{"formula": "Zr2TiRuN4", "sg": "P21/m", "xc": "SevenNet-0 (machine-learned potential)", "energy of formation [eV per atom]": -1.15}
{"formula": "tetragonal CdZnGeSe4", "sg": "I-4", "xc": "HSE06 hybrid DFT", "calculated widest gap near the Fermi level [eV]": 1.854, "calculated gap between filled and empty levels [eV]": 1.854}
{"formula": "trigonal Hf3PtAl3Ge2", "sg": "P31m", "case": "neutral Pt-on-Hf antisite defect (Pt_Hf), 27-atom cell, from the pure elements", "xc": "HSE06 hybrid DFT", "remark": "doubtful: it includes the strain energy of another functional's geometry", "defect formation energy [eV]": 0.51}
{"formula": "tetragonal LaNb2Al4", "sg": "I4/mmm", "case": "Ta incorporated on the Nb sublattice (Ta_Nb), 1 in 8", "xc": "PET-OMat-S (machine-learned potential)", "substitution energy [eV]": 0.19}
{"formula": "monoclinic Pb3SnTeSSe2", "sg": "C2/m", "xc": "HSE06 hybrid DFT", "calculated band gap [eV]": 0.57}
{"formula": "cubic Sr6TiO8", "sg": "Fm-3m", "case": "Sc incorporated on the Sr sublattice (Sc_Sr), 1 in 12", "xc": "GGA-PBEsol", "remark": "doubtful", "net spin moment of the cell [μB]": 0.215, "largest spin moment on one atom [μB]": 0.099}
{"formula": "orthorhombic Mo2Ir5Pt", "sg": "Amm2", "xc": "MACE-MPA-0 (machine-learned potential)", "energy of formation [eV per atom]": -0.28}
{"formula": "monoclinic Sr2N2Cl (010) surface", "sg": "C2/c", "case": "8.1 Å film", "xc": "HSE06 hybrid DFT", "remark": "doubtful: it includes the strain energy of another functional's geometry", "surface energy [J/m²]": 0.53}
{"formula": "antiperovskite Ti3InN", "case": "Rh incorporated on the In sublattice (Rh_In), 1 in 8", "xc": "MACE-MPA-0 (machine-learned potential)", "substitution energy [eV]": -0.72}
{"formula": "trigonal CaAu2AgZn2", "sg": "P-3m1", "case": "Ga incorporated on the Zn sublattice (Ga_Zn), 1 in 12", "xc": "SevenNet-0 (machine-learned potential)", "substitution energy [eV]": -0.12}
{"formula": "tetragonal HfMoSb", "sg": "I4/mmm", "case": "neutral Hf-on-Mo antisite defect (Hf_Mo), 30-atom cell", "xc": "GGA-PBEsol", "density of states within about 0.4 eV of the Fermi level [states/eV per atom]": 0.443}
{"formula": "ZrCuAgSi2", "sg": "F222", "xc": "HSE06 hybrid DFT", "density of states within about 0.4 eV of the Fermi level [states/eV per atom]": 0.187}
{"formula": "cubic V3Cr5", "sg": "Im-3m", "case": "Co incorporated on the Cr sublattice (Co_Cr) (next to 8 Cr), 1 in 20", "xc": "r2SCAN meta-GGA", "density of states within about 0.4 eV of the Fermi level [states/eV per atom]": 0.739}
{"formula": "orthorhombic UPO4Cl (001) surface", "sg": "Cmcm", "case": "3.5 Å film", "xc": "GGA-PBEsol", "electron affinity [eV]": 4.75}
{"formula": "cubic NaTl2AlF6", "sg": "Fm-3m", "case": "neutral Al vacancy defect (Vac_Al), 40-atom cell", "xc": "HSE06 hybrid DFT", "mean outward shift of the defect site's first shell of neighbours [Å]": 0.355, "largest shift of a host atom [Å]": 1.120}
{"formula": "tetragonal TaWSi4 (110) surface", "sg": "P4/mmm", "case": "6.8 Å film", "xc": "DFT-LDA", "calculated band gap [eV]": 0.00}
{"formula": "orthorhombic Sr2Ag4GaSn3", "sg": "C222", "case": "Ba incorporated on the Sr sublattice (Ba_Sr), 1 in 6", "xc": "PET-OMat-S (machine-learned potential)", "substitution energy [eV]": -0.14}
{"formula": "monoclinic AuInTe2 (100) surface", "sg": "P2_1", "case": "6.8 Å film", "xc": "optB88-vdW", "ionization potential [eV]": 5.55}
{"formula": "triclinic Hg10SSeTe8", "sg": "P1", "xc": "AM05", "calculated gap between filled and empty levels [eV]": 0.000}
{"formula": "monoclinic magnesium germanium nitride", "sg": "P2_1/c", "xc": "HSE12", "calculated smallest direct gap [eV]": 4.277, "expt.": "MgGeN2 (Pna21): band gap 4.28 eV (film, optical transmittance)"}
{"formula": "tetragonal SrRuPF (100) surface", "sg": "P4/nmm", "case": "8.0 Å film", "xc": "r2SCAN meta-GGA", "calculated band gap [eV]": 0.00}
{"formula": "rhombohedral SiGeSb2Se6", "sg": "R3", "xc": "r2SCAN meta-GGA", "remark": "doubtful: it includes the strain energy of another functional's geometry", "energy of mixing from SiSbSe3 and GeSbSe3 in the R-3 structure [meV/atom]": -1.274}
{"formula": "Hg4Sr3ZnO8", "sg": "R-3m", "xc": "GGA-PBEsol", "shear modulus (Hill average) [GPa]": 14.14, "Young's modulus (Hill average) [GPa]": 39.73, "elastic constant C11 [GPa]": 85.95, "elastic constant C12 [GPa]": 39.67, "elastic constant C13 [GPa]": 56.55, "elastic constant C33 [GPa]": 217.0}
{"formula": "monoclinic Cu2Cd3HgGa2Se8", "sg": "C2", "xc": "vdW-DF-C09", "remark": "doubtful: it includes the strain energy of another functional's geometry", "energy of mixing from CuHg2GaSe4 and CuCd2GaSe4 in the I-42m structure [meV/atom]": 0.224}
{"formula": "CdZnSiGeAs4", "sg": "I-4", "xc": "HSE06 hybrid DFT", "volume [Å³ per atom]": 23.4}
{"formula": "orthorhombic MgPb4S5", "sg": "Immm", "case": "neutral S vacancy defect (Vac_S) (site 3 of 3), 30-atom cell, from the pure elements", "xc": "r2SCAN meta-GGA", "defect formation energy [eV]": 2.33}
{"formula": "B19 TiAu (100) surface", "sg": "Pmma", "case": "18.4 Å film", "xc": "GGA-PBEsol", "work function [eV]": 4.55}
{"formula": "cubic LiTcF6", "sg": "Fm-3m", "case": "neutral Li-on-Tc antisite defect (Li_Tc), 32-atom cell, from the pure elements", "xc": "OFR2", "remark": "doubtful: it includes the strain energy of another functional's geometry", "defect formation energy [eV]": 7.99}
{"formula": "cubic NbWMo2 (110) surface", "sg": "F-43m", "case": "4.5 Å film", "xc": "HISS", "density of states within about 0.2 eV of the Fermi level [states/eV per atom]": 0.672}
{"formula": "VCu3O6", "sg": "Cmc21", "case": "(100) surface, 7.9 Å film", "xc": "HSEsol", "remark": "doubtful: it includes the strain energy of another functional's geometry", "surface energy [J/m²]": 0.58}
{"formula": "monoclinic ZrSeTe", "sg": "Cm", "case": "Cl incorporated on the Te sublattice (Cl_Te) (site 1 of 4), 1 in 12", "xc": "r2SCAN+D3(BJ)", "density of states within about 0.4 eV of the Fermi level [states/eV per atom]": 0.279}
{"formula": "trigonal LiGeBiTe3 (11-20) surface", "sg": "P3m1", "case": "8.5 Å film", "xc": "GGA-PBEsol", "electron affinity [eV]": 3.86}